DFT results

Calculations on a neutral Rh vacancy (8-fold site) in RuRh2NiAl4 [P4mm] (32-atom cell, from the pure elements) with GGA-PBEsol yield a formation energy E_f of 2.54 eV. With r2SCAN meta-GGA, we obtain for an In_Sn center in SnAg2Pd9 [P4/mmm, tetragonal] (substitution level 1/4) a substitution energy E_sub of -0.01 eV. With PET-OMAD-S (machine-learned potential), we obtain for a neutral Zn_In center (2-fold site) in In5ZnRh2 [P4_2/m, tetragonal] (32-atom supercell, referenced to the pure elements) a formation energy E_f of 0.14 eV. With HSE03, we obtain for Li2MgIn [Fm-3m] a DOS within ~0.4 eV of E_F of 0.268 states/eV per atom. Calculations on α-CaF2 with TM yield a median photon energy hν for optical transitions of 12.28 eV. Calculations on a (100)-cut slab of NiBaO2 (ca. 14 Å thick) with HISS yield an electron affinity of 3.07 eV. Calculations on a neutral Ga-on-Ca antisite in CaPtGa [P-6m2] (36-atom cell) with HSE06 hybrid DFT yield a DOS within ~0.4 eV of E_F of 0.430 states/eV per atom. Calculations on a Pb_Au center in AuAcAsH [P3m1, trigonal] (substitution level 1/8) with HSE06 hybrid DFT yield a theoretical HOMO-LUMO energy gap ΔE_HL of 0.000 eV. Calculations on Zn substituting for Mg in akimotoite (MgSiO3) [R-3] (1 in 8) with GW (G₀W₀@r2SCAN) yield a theoretical widest band gap in the vicinity of the Fermi level of 8.719 eV and a theoretical HOMO-LUMO energy gap ΔE_HL of 8.719 eV. Measurements on undoped MgSiO3 (enstatite, Pbca) find a band gap of 8.8 eV (300 K, normal-incidence specular reflectance). Calculations on the (100) surface of NiCoRu [C2/m, monoclinic] (10.5-Å-thick slab) with r2SCAN meta-GGA yield an average nearest-neighbor distance ⟨d_NN⟩ of 2.475 angstrom, a vertical distance between the film's topmost and bottommost nuclei of 8.668 angstrom and a separation of the closest pair of atoms of 2.422 angstrom. With HSEsol, we obtain for Ni2Cu4Sc5Mg [Cm, monoclinic] a theoretical band gap of 0.00 eV. Calculations on PdPt3W2 [Pmm2, orthorhombic] with PET-OMAD-S (machine-learned potential) yield a modulus of rigidity (Hill average) of 130.6 GPa, a Hill-averaged Young's modulus of 340.7 GPa, a Poisson's ratio (Voigt–Reuss–Hill average) of 0.304, a longitudinal wave velocity of the polycrystalline aggregate of 4.849 km s⁻¹, a shear sound speed (polycrystalline) of 2.573 km s⁻¹ and a Debye temperature from elastic wave velocities of 348.2 K. Calculations on a F_O center (site 1 of 2) in PbBi2CdO6 [R3, rhombohedral] (substitution level 1/24) with HSE06 hybrid DFT yield an average distance from the dopant site to its 4 nearest neighbors of 2.523 angstrom. Calculations on Zr substituting for Te (6-fold site) in beta-As2Te3 [R-3m] (1 in 21) with HLE16 yield a theoretical widest band gap in the vicinity of the Fermi level of 0.296 eV and a theoretical HOMO-LUMO energy gap ΔE_HL of 0.296 eV. As measured, undoped As2Te3 (alpha, monoclinic, C2/m) has a band gap of 0.46 eV. With r2SCAN meta-GGA, we obtain for a neutral Ti_Al center (site 2 of 2) in TiAl4GeO10 [Amm2, orthorhombic] (48-atom simulation cell) a total spin magnetic moment of the cell of 1 Bohr magnetons and a maximum local spin moment of 0.460 Bohr magnetons. With rev-vdW-DF2, we obtain for BiAlS2 [P2/c, monoclinic] a DOS within ~0.2 eV of E_F of 0.102 states/eV per atom. Calculations on the (10-10) surface of CrTaGe [P-62m, hexagonal] (5.8-Å-thick slab) with r2SCAN meta-GGA yield a work function of 4.36 eV. With r2SCAN meta-GGA, we obtain for CdAuSn [F-43m] a V/N of 23.5 Å3/atom. Calculations on the (100) surface of TiSiO4 [P-42_1m, tetragonal] (8.7-Å-thick slab) with TM yield an electron affinity of 5.38 eV. Calculations on Co7Ga [Fm-3m] with PBEsol+DMFT yield a maximum long-time d-shell magnetic moment in the paramagnetic phase of 0.657 Bohr magnetons and a maximum instantaneous local moment of a d shell of 1.621 Bohr magnetons. With r2SCAN meta-GGA, we obtain for the (110) surface of Mn4YSi2 [Cmmm, orthorhombic] (14.7-Å-thick slab) an average nearest-neighbor distance ⟨d_NN⟩ of 2.375 angstrom, a vertical distance between the film's topmost and bottommost nuclei of 14.25 angstrom and a separation of the closest pair of atoms of 2.176 angstrom. Calculations on HfZr3SiC2 [Cmcm] with PET-MAD-S 1.6 (machine-learned potential) yield a shear sound speed (polycrystalline) of 3.741 km s⁻¹ and a Debye temperature from elastic wave velocities of 489.7 K. With r2SCAN+SOC, we obtain for the (11-20) surface of LuFrS2 [R-3m, rhombohedral] (7.9-Å-thick slab) an electron affinity of 1.56 eV. With HSE06 hybrid DFT, we obtain for a Tl_Cd center (site 5 of 5) in ZnCd5Se5Te [Pmm2, orthorhombic] (substitution level 1/10) (remark: doubtful: it includes the strain energy of another functional's geometry) a substitution energy E_sub of 1.56 eV. Calculations on the (10-10) surface of Cr2Mo [P6_3/mmc, hexagonal] (8.2-Å-thick slab) with HSE06 hybrid DFT yield a theoretical band gap of 0.00 eV. Calculations on Ge substituting for P (site 1 of 2) in In2Al2NP3 [Pmm2] (1 in 12) with r2SCAN+D3(BJ) yield a theoretical HOMO-LUMO energy gap ΔE_HL of 0.000 eV. With SevenNet-0 (machine-learned potential), we obtain for SnZrTi2Pb4O12 [Fmm2, orthorhombic] (remark: doubtful: the cell and its end members may not have kept one structure) a ΔH_mix relative to Pb2TiSnO6 (Pmm2) and Pb2TiZrO6 (Pmm2) of -7.112 meV/atom. With r2SCAN meta-GGA, we obtain for a neutral Fe_Ni center (next to 2 Fe, 2 Ga and 8 Ni) in GaNi6Fe [P4/mmm, tetragonal] (32-atom simulation cell) a DOS within ~0.4 eV of E_F of 0.565 states/eV per atom, a spin polarization ratio near the Fermi energy of -47.31 %, a total spin magnetic moment of the cell of 27.71 Bohr magnetons and a maximum local spin moment of 3.212 Bohr magnetons. With HSE06 hybrid DFT, we obtain for the (010) surface of Al2InAsSb2 [Imm2, orthorhombic] (19.4-Å-thick slab) an electron affinity of 4.06 eV. Calculations on PtNi3Pd8 [P1, triclinic] with GGA-PBEsol yield a net magnetization of 0.45 μB/atom. Calculations on the (100) surface of Y2Pd2In [P4/mbm] (11.5 Å film) with GGA-PBEsol yield a DOS within ~0.2 eV of E_F of 0.590 states/eV per atom. Calculations on a neutral Y-on-Ca antisite (site 1 of 2) in SrCa2YSe4 [P2/m] (32-atom cell) with vdW-DF-cx yield a DOS within ~0.4 eV of E_F of 0.284 states/eV per atom.